compound & symmetry & experiment & functional & result \\
\hline
LaAgMgTe3 & P2_1/m & - & r2SCAN+rVV10 & calculated E_g (direct) 0.94 eV; calculated band gap with SOC 0.64 eV \\
ZnSc2Se4 spinel & - & band gap = 1.35 eV (powder, diffuse reflectance) & r²SCAN & calculated E_g (direct) 0.52 eV \\
Mg3CdSe4 & P-43m & - & r2SCAN+rVV10 & calculated E_g (direct) 2.60 eV \\
tavorite LiFe(PO4)(OH) & - & - & r2SCAN+U & calculated E_g (direct) 2.89 eV \\
CaTeO3 & P2_1 & - & r²SCAN & calculated E_g (direct) 3.59 eV; calculated band gap with SOC 3.58 eV \\
Ti(PO4)F & C2/c & - & r²SCAN & calculated E_g (direct) 3.13 eV \\
BaCo2V2O8 & I41/acd & - & r2SCAN+U & calculated E_g (direct) 2.88 eV \\
Ca2CdAs2 & Cmc2_1 & band gap = 1.0 eV (UV/vis absorption) & r2SCAN+rVV10 & calculated E_g (direct) 1.36 eV \\